Calculated properties

Au2HgSiTe4 in I-42m by PBEsol → bulk modulus 55 GPa
lead chromium fluoride (PbCrF6) in No. 148 by r2SCAN → shear modulus (Hill average) 8.64 GPa, Young's modulus (Hill average) 22.23 GPa, elastic constant C11 27.79 GPa, elastic constant C12 7.84 GPa, elastic constant C13 12.54 GPa, elastic constant C33 39.11 GPa
PtTe2 in P-3m1, -1.6% biaxial strain in the (0001) plane by HSE06 → density of states within about 0.2 eV of the Fermi level 0.302 states/eV per atom, mean Fermi velocity 5.054 10⁵ m/s, energy relative to the unstrained cell 6.763 meV/atom, mean in-plane stress, positive in tension -2.447 GPa
SnHf2S2Se4 in No. 156 by r2SCAN+D3(BJ)-ATM → theoretical band gap 0.68 eV
Ti-Nb-Ga-Al compound TiNbGaAl in No. 47, ε_biax = -2% in the (100) plane by r2SCAN (remark: without LO-TO splitting) → highest zone-center phonon 347 cm⁻¹
CdP2 in Pna21, -2.4% biaxial strain in the (001) plane by TASK → theoretical band gap 2.07 eV; vs lab value: unstrained CdP2 (P43212): band gap 2.02 eV (single crystal, 293 K)
CdSb2S4 in C2/m by GW (G0W0@r2SCAN) → theoretical band gap 1.90 eV
CaCd2Sb2 in P-3m1, at 6 GPa by PBEsol (remark: doubtful) → mean lattice thermal conductivity at 300 K 2.342 W/(m K), lattice thermal conductivity across the c axis at 300 K 2.361 W/(m K), lattice thermal conductivity along the c axis at 300 K 2.304 W/(m K), mean lattice thermal conductivity at 300 K with a single isotope of each element 2.354 W/(m K); vs lab value: CaCd2Sb2 (P-3m1) at ambient pressure: thermal conductivity 1.06 W/(m K) (295 K, less the electrons' part, measured total less a negligible Wiedemann-Franz part)
Ti2NbTe2 in I4/mmm, on the lattice of Hf2NbTe2 by HSE06+D3(BJ) → density of states within about 0.2 eV of the Fermi level 0.534 states/eV per atom
SnHfGe2O8 in No. 65 by PBEsol → static dielectric constant 16.4
sodium hydrogen selenide (NaHSe) in No. 11 by r2SCAN+D3(BJ) → lowest optical phonon at the zone centre (negative if imaginary) 55.45 cm⁻¹, mean electronic relative permittivity 3.595, long-wavelength refractive index (mean over directions) 1.896
CdMg4SSe4 in No. 44 by vdW-DF2 → formation energy -1.32 eV per atom